Computed values

rock salt lutetium bismuthide (Fm-3m) | PBEsol | mean atomic volume 28.8 Å³ per atom
In2AlAs2Sb (P3m1), under an applied pressure of 2 GPa | PBEsol | mean atomic volume 27.4 Å³ per atom
TaWCo6 (P4/mmm), under biaxial strain of -0.8% in the (001) plane | EAM (force field) | mean atomic volume 12.3 Å³ per atom
CoPd (Cmmm), uniaxial strain ε = +1% along [001] | MACE-MPA-0 (machine-learned potential) | mean atomic volume 13.4 Å³ per atom
InVSe4 (P21/c), ferromagnetic (001) planes stacked antiferromagnetically | PBEsol | mean atomic volume 20.9 Å³ per atom
Na3OCl (Pm-3m), +1% biaxial strain in the (001) plane | r2SCAN | mean atomic volume 18.1 Å³ per atom [experimental value: unstrained Na3OCl (Pm-3m): volume 18.18 Å³/atom (diffraction)]
Si7C (C2/m), under biaxial strain of +0.75% in the (001) plane | MACE-MPA-0 (machine-learned potential) | mean atomic volume 17.8 Å³ per atom
PtAu (P-6m2), uniaxial strain ε = +0.5% along [0001] | EAM (force field) | mean atomic volume 16.1 Å³ per atom
PtNiSi4 (R-3m), under an applied pressure of 2.5 GPa | rev-vdW-DF2 | mean atomic volume 14.7 Å³ per atom
SiSn (R3m), -2% biaxial strain in the (0001) plane | PBEsol | mean atomic volume 26.1 Å³ per atom
NiPt3GeSi3 (Pm), under biaxial strain of -3.6% in the (010) plane | PBE | mean atomic volume 14.5 Å³ per atom
InScN2 (P3m1), uniaxial strain ε = +1% along [1-100] | MACE-MPA-0+D3(BJ) (machine-learned potential) | mean atomic volume 14.9 Å³ per atom
gallium arsenide (GaAs) (I4mm), under an applied pressure of 1.5 GPa | GFN1-xTB (tight binding) | mean atomic volume 20.6 Å³ per atom [experimental value: GaAs (F-43m) at ambient pressure: volume 22.59 Å³/atom (diffraction)]
GeSn4C5 (R3m) | LDA | mean atomic volume 15.8 Å³ per atom
Ag2Cu3Al3 (C2/m), under an applied pressure of 2 GPa | PBEsol | mean atomic volume 13.9 Å³ per atom
BiSbO4 (Cmmm), +1.6% uniaxial strain along [001] | CHGNet 0.3.0 (machine-learned potential) | mean atomic volume 14.8 Å³ per atom [experimental value: unstrained BiSbO4 (C2/c): volume 12.86 Å³/atom (293 K, diffraction)]
Mg2STe (P3m1) | PBEsol | mean atomic volume 27.5 Å³ per atom
Ga2AlAs3 (Imm2) | revPBE+D3(BJ) | mean atomic volume 22.5 Å³ per atom
Au2Ni3Sn2 (C2/m), uniaxial strain ε = -0.75% along [001] | PET-OMat-S (machine-learned potential) | mean atomic volume 17.3 Å³ per atom
TaNbN2 (Pmm2), -1% biaxial strain in the (010) plane | PBE | mean atomic volume 10.8 Å³ per atom
Pb2SnSSe2 (Immm), uniaxial strain ε = +0.75% along [100] | PET-OMat-S (machine-learned potential) | mean atomic volume 28.5 Å³ per atom
titanium monosulfide (TiS) (P-6m2) | MACE-MPA-0 (machine-learned potential) | mean atomic volume 15.0 Å³ per atom [experimental value: TiS (R-3m): volume 14.86 Å³/atom (diffraction)]
In2AlAs3 (I-4m2), -3.6% biaxial strain in the (110) plane | r2SCAN | mean atomic volume 25.5 Å³ per atom
GaB5N5Sb (P3m1) | rev-vdW-DF2 | mean atomic volume 10.1 Å³ per atom